Simulation summary

| Crystal | Space group | Theory | Bulk modulus K [GPa] | experiment |
|---|---|---|---|---|
| MnCo3B4 | Pm | DFT-r2SCAN | 269 | - |
| YAgSn | P63mc | DFT-r2SCAN | 78 | - |
| MnPd7 | Fm-3m | DFT-r2SCAN | 175 | - |
| BiMn2O6 | P-31m | DFT-r2SCAN | 163 | - |
| Rh2ZrSi | Pnma | DFT-r2SCAN | 211 | - |
| 9R-BaRuO3 | R-3m | DFT-r2SCAN | 120 | - |
| Mg3In2Se6 | R-3m | r²SCAN+rVV10 | 40 | - |
| La2Te | R-3m | DFT-r2SCAN | 34 | - |
| La4Zn3Bi8 | I-42m | DFT-r2SCAN | 52 | - |
| Mg2Ag6In | P42/mnm | DFT-PBEsol | 92 | - |
| Nd3Rh2Ge2 | Pbcm | DFT-r2SCAN | 96 | - |
| MgZr8 | Cmcm | DFT-r2SCAN | 88 | - |
| CdI2-type VCl2 | - | r²SCAN+rVV10 | 25 | bulk modulus 22.5 GPa |
| Ta5Se4 | I4/m | DFT-r2SCAN | 142 | - |
| HfTe | P-6m2 | DFT-r2SCAN | 108 | - |
| Ga2AlTe3 | C2/m | r²SCAN+rVV10 | 23 | - |
| NiS3O9 | Cc | r²SCAN+U | 30 | - |
| VP2 | C2/m | DFT-r2SCAN | 160 | - |
| Ti2ZnGe3 | Amm2 | DFT-PBEsol | 122 | - |
| hexagonal Li2O2 | P63/mmc | DFT-r2SCAN | 81 | bulk modulus 94.77 GPa (powder, synchrotron XRD in a diamond anvil cell to 57 GPa) |
| K3Cu3P2 | R-3m | r²SCAN+rVV10 | 33 | - |
| Ge2SiS6 | C2/c | r²SCAN+rVV10 | 24 | - |
| La5Sn2Bi2 | Cmce | DFT-PBEsol | 53 | - |
| Sn3S4 | C2/m | r²SCAN+rVV10 | 40 | - |